DFT results

* TiRu2IrO8 (Pmmm, #47): SevenNet-0 (machine-learned potential) (remark: without LO-TO splitting) highest-frequency Γ mode without LO–TO splitting 711 cm-1
* SiGe (R-3m): PBE B0 74 GPa
* Ga2NAs (Cm, #8), +0.5% (001) biaxial strain: r2SCAN distance from gallium to the furthest atom in its first coordination sphere 2.389 Å, strain component in the direction normal to (001) -0.389 %
* TiSSe (P3m1), on the lattice of SnSSe: PBE+D3(BJ) average distance from each atom to its closest neighbor 2.531 Å, average Ti-site bond length (6 nearest neighbors) 2.560 Å
* NbReS2Se2 (P3m1, #156): optB86b-vdW magnetization M 0.03 Bohr magnetons per atom
* 1T-hafnium diselenide (P-3m1, #164), -1.6% (0001) biaxial strain: GLLB-SC calculated minimum direct band gap 1.684 eV; vs measured: unstrained HfSe2 (1T, P-3m1): smallest direct gap = 2.02 eV (reflectivity)
* Al3V3P8 (R3, #146): PET-OMat-S (machine-learned potential) B0 56 GPa
* CuCdZn2O4 (Pm, #6): PBEsol volume 12.5 Å3/atom
* α-germanium monosulfide: vdW-DF-C09 volume 20.1 Å3/atom; vs measured: volume = 20.54 Å³/atom (diffraction)
* Cs2ScTlCl6 (Fm-3m): HSE06 calculated minimum direct band gap 4.546 eV
* Li8ZrO6 (R-3, #148): SevenNet-l3i5+D3(BJ) (machine-learned potential) volume 8.8 Å3/atom
* CoCu2 (I4/mmm, #139): MACE-MPA-0 (machine-learned potential) second-order elastic constant C44 94.02 GPa, ν (Hill average) 0.323, longitudinal sound speed in the polycrystalline material 5.051 km s⁻¹, vt (polycrystal) 2.581 km s⁻¹, θD^el 380.1 K
* WTa3Se4Te4 (P3m1, #156), uniaxial strain ∥ [0001]: +1.5%: LAK calculated bandgap energy 0.00 eV
* Sn2GeGa5 (P3m1): PET-MAD-S 1.6 (machine-learned potential) volume 23.9 Å3/atom
* GeBiSbTe4, sheet: GLLB-SC calculated bandgap energy 0.84 eV
* VWN2 (Pmm2, #25), -2.4% strain along [001], no Poisson relaxation: LAK calculated bandgap energy 0.00 eV
* Ge3As4 (P-43m): LDA volume 22.1 Å3/atom
* CuSe (copper(II) selenide) (Cmcm, #63), uniaxial strain ∥ [001]: +0.75%: r2SCAN distance from copper to the furthest atom in its first coordination sphere 2.481 Å, mean strain normal to the load axis -0.073 %
* BaSrTi2O6 (Imm2), -1.2% uniaxial strain along [100]: PBEsol distance from titanium to the furthest atom in its first coordination sphere 2.051 Å, mean strain normal to the load axis 0.221 %
* Hf3Si3N8 (P-6): PBE direction-averaged hole mass mh (harmonic mean) 3.613 m_0
* In2Al2PAs3 (R3m, #160): PET-OMAD-S (machine-learned potential) formation energy -0.31 eV atom⁻¹
* Hg2Zn6S7Se (P3m1, #156): SevenNet-0 (machine-learned potential) (remark: without LO-TO splitting) highest-frequency Γ mode without LO–TO splitting 302 cm-1
* In5GaP6 (P3m1, #156): PBE formation energy -0.24 eV atom⁻¹
* Sc2AlIn3N6 (C2/m, #12), sheared by +3.38% between the [100] and [010] axes: LDA (remark: doubtful) average electron effective mass 0.24 m_0